MACE-MPA-0 (machine-learned potential) run on Ni2Au (Immm) finished: average volume per atom = 13 Å³ per atom
optB88-vdW run on PbBrI (R3m), (0001) plane strained biaxially by -1.2% finished: average volume per atom = 40 Å³ per atom
PBE run on Al3Cu3Ni2 (P-6m2) finished: average volume per atom = 13 Å³ per atom
PET-OMAD-S (machine-learned potential) run on Si2GeO6 (C222), at 10 gigapascals finished: average volume per atom = 13 Å³ per atom
Stillinger-Weber (force field) run on Zn2CdSe3 (P3m1), uniaxial strain ε = +1% along [11-20] finished: average volume per atom = 24 Å³ per atom
GFN1-xTB (tight binding) run on Al4NPAs2 (R3m), at 9 gigapascals finished: average volume per atom = 17 Å³ per atom
PBEsol run on LaYH6O6 (P-6) finished: average volume per atom = 9 Å³ per atom
GFN1-xTB (tight binding) run on In6AlP5As2 (R3m), +3% biaxial strain in the (0001) plane finished: average volume per atom = 27 Å³ per atom
PW91 run on β-Sn (I41/amd), (001) plane strained biaxially by +2% finished: average volume per atom = 30 Å³ per atom [measured: unstrained Sn (I41/amd): volume 27.05 Å³/atom (diffraction)]
LDA run on MgTe (F-43m) finished: average volume per atom = 32 Å³ per atom [measured: MgTe (P63mc): volume 32.42 Å³/atom (diffraction)]
PBEsol run on W4Mo3N7 (P-6m2), +2.4% biaxial strain in the (11-20) plane finished: average volume per atom = 10 Å³ per atom
Stillinger-Weber (force field) run on HgCd2S2Se (P3m1), at 0.5 gigapascals finished: average volume per atom = 26 Å³ per atom